Calculated properties

Cs2AgCl7 (I4/mmm) was studied in r2SCAN+rVV10, where its V/N equals 29.8 Å3/atom.
KZnSb (P-6m2) was studied in r2SCAN+rVV10, where its V/N equals 30.8 Å3/atom. Experiment gives KZnSb (P63/mmc) a volume of 31.24 Å³/atom (diffraction).
Within DFT (r2SCAN), YZr5Si5O20(PO4) (C222) is found to have a V/N of 11.1 Å3/atom.
Within DFT (r2SCAN), Zr3AgN (Cmcm) is found to have a V/N of 17.7 Å3/atom.
La2PtAl3 (P63/mmc) was studied in DFT (r2SCAN), where its V/N equals 21.3 Å3/atom.
Y4Ga2O9 (Pbcn) was studied in DFT (r2SCAN), where its V/N equals 13.6 Å3/atom.
Within DFT (r2SCAN), Ba2LaCu3O6 (P4/mmm) is found to have a V/N of 15.2 Å3/atom.
Within DFT (r2SCAN), V4MoIr5 (P4/mmm) is found to have a V/N of 13.9 Å3/atom.
Within DFT (r2SCAN), Hf2TaN4 (Fd-3m) is found to have a V/N of 12.7 Å3/atom.
Within r2SCAN+U, CeNiPuO6 (P-31c) is found to have a V/N of 13.3 Å3/atom.
RhPt3Al2 (Pmc21) was studied in DFT (r2SCAN), where its V/N equals 14.3 Å3/atom.
Within DFT (r2SCAN), Mg2NiSi (P63/mmc) is found to have a V/N of 15.6 Å3/atom.